benitoite-type KCaP3O9: theory against experiment

Volume. Measurements give 14.88 Å³/atom (293 K, diffraction). Calculations give 14.79 Å³/atom with r²SCAN0 and 14.97 Å³/atom with r2SCAN.